Simulation summary

Compound; Space group; Case; Theory; Remark; Result; expt.
CaRhIn; #62; -; r2SCAN+rVV10; -; bulk modulus 81 GPa; -
cubic SrSnO3; Pm-3m; -; r²SCAN; -; volume 13.4 Å³/atom; SrSnO3 (Pnma): volume 13.07 Å³/atom (diffraction)
Cu3Ga; P63/mmc; (10-10) surface; r²SCAN; -; adsorption energy of whole H2O in r2SCAN -0.35 eV; -
LaAu2Si2; #139; -; r²SCAN; -; "density 9.99 g/cm³; energy above competing phases -34 meV/atom; cohesive energy 4.70 eV/atom; states at Fermi level 0.26 per eV per atom"; -
calcium metavanadate (CaV2O6); #12; -; r²SCAN; -; bulk modulus 62 GPa; bulk modulus 49.1 GPa (powder, high-pressure synchrotron X-ray diffraction)
Mn15Ni16Sn; Fm-3m; (100) surface; r²SCAN; -; surface energy 2.00 J/m2; -
AgIrS2; #166; -; DD-r2SCANH with spin-orbit coupling; -; calculated band gap 1.68 eV; -
La16FeO16Se3S8; #8; -; r2SCANh; the magnetic order is undecided; net magnetic moment 0.09 μB/atom; -
Na4FeO4; P-1; -; r2SCAN+rVV10; -; "density 3.04 g/cm³; energy above competing phases -28 meV/atom; cohesive energy 3.99 eV/atom"; -
In2Ga3P3S3; #25; (010) face; the study of adsorption in HSE06 (starting from r2SCAN's structures); -; adsorption energy of CO by HSE06 -0.36 eV; -
U3Fe2Ge7; #65; neutral Fe-site vacancy (V_Fe), Fe-rich; r²SCAN; -; formation energy 0.19 eV; -
Ni2PtSi4; #12; -; r²SCAN; -; "density 7.46 g/cm³; energy above competing phases 18 meV/atom; cohesive energy 5.28 eV/atom; states at Fermi level 0.26 per eV per atom"; -
Ta4GaC3; #194; -; r²SCAN; -; "elongation of the equilibrium shape 1.09; flatness of the equilibrium shape 1; share of the equilibrium shape on its main form of face 38 %; mean surface energy of the equilibrium shape 2.44 J/m²; formation energy of a 5 nm particle -0.413 eV per atom; sphericity of the equilibrium shape 0.94"; -
alabandite (manganese monosulfide); -; neutral Mn-site vacancy (V_Mn); r2SCAN+rVV10; -; change of the net moment by a vacancy 3.05 μB; -
Pb7ZrSn8Te16; #12; -; r2SCAN+rVV10; -; formation energy -0.38 eV/atom; -
Pd2Ag2Al; #139; (105) face; PBEsol; -; work function 4.79 eV; -
Cd3GaO4; #31; -; HSE06; -; net magnetic moment 0.00 μB/atom; -
Hf2Ti2N3; #12; isolated Bi solute atom; r²SCAN; -; "heat of solution of Bi 5.30 eV; heat of solution of Bi at saturation 5.36 eV; change of volume by one atom of Bi 11.6 Å³"; -
CaSnAs2; I-42d; -; HSEsol; -; formation energy -0.56 eV/atom; -
InGa2N3; #36; -; a search for surface states (r2SCAN); may differ on a face or cut of like energy; "calculated reach of empty surface states into the gap 0.09 eV; calculated reach of filled surface states into the gap 0.10 eV; calculated part of the gap that surface states fill 0.20 eV"; -
Ti2SnO6; #58; (100) face; r²SCAN; -; ionization energy 7.98 eV; -
TbNiAs; #187; -; r²SCAN; -; volume 18.3 Å³/atom; -
TaCuGe2; #129; (112) face; RPBE; -; "adsorption energy of H by RPBE -0.42 eV; adsorption energy of Cl by RPBE -1.47 eV; adsorption energy of H less that of Cl by RPBE 1.05 eV"; -
CrGe3S8F48; #12; -; r2SCAN+rVV10; -; formation energy -2.10 eV/atom; -
AuInI4; I-4; -; r2SCAN+rVV10; -; formation energy -0.36 eV/atom; -
La2YTe4; I-42d; (112) surface, slab: large; RPBE; -; adsorption energy of H by RPBE -0.49 eV; -
Ta11ReSi24; #5; -; r²SCAN; -; "density 9.22 g/cm³; cohesive energy 6.19 eV/atom; states at Fermi level 0.292 per eV per atom"; -
AgAl3As2Se2; #115; -; r2SCAN+rVV10; -; volume 23.5 Å³/atom; -
ScInS3; #70; -; r²SCAN; -; formation energy -1.42 eV/atom; -
Sr3Ge2O7; I4/mmm; no spin; r²SCAN; -; formation energy -2.58 eV/atom; -
Cu2ZnSnTe2Se2; #5; -; r2SCAN+rVV10; -; bulk modulus 60 GPa; -
Pd3InGa2; #191; (20-21) face; r²SCAN; -; surface energy 1.18 J/m2; -